Within r²SCAN, Ta2Nb3C2N3 (space group Amm2, No. 38) ((001) plane strained biaxially by +1%) is found to have a volume of 11.3 Å³ per atom. Within PET-OMat-S (machine-learned potential), ScVC2 (space group R-3m, No. 166) ((10-10) plane strained biaxially by -1.2%) is found to have a volume of 10.4 Å³ per atom. PbS (space group P6_3/mmc, No. 194) (optimized from the NiAs prototype) was studied in r2SCAN+rVV10, where its volume equals 26.6 Å³ per atom. In experiments on PbS (Fm-3m), the volume is 25.86 Å³/atom (120 K, diffraction). Pb2HfTiO6 (space group P4mm, No. 99) ((100) plane strained biaxially by +0.75%) was studied in PBEsol+U, where its volume equals 13.5 Å³ per atom. Within PBE, Nb3B4 (space group Immm, No. 71) ((001) plane strained biaxially by -2%) is found to have a density of states within about 0.2 eV of the Fermi level of 0.293 states/eV per atom, an energy relative to the unstrained cell of 16.59 meV/atom and a mean in-plane stress, positive in tension of -12.78 GPa. Within MS2, body-centered cubic Au is found to have a density of states within about 0.2 eV of the Fermi level of 0.278 states/eV per atom and a mean Fermi velocity of 14.18 10⁵ m/s. Within SCAN, Ti2CN (space group C2/m) (C2/m order) is found to have a calculated band gap of 0.00 eV. ScAlN2 (space group R-3m) was studied in AM05, where its volume equals 9.7 Å³ per atom.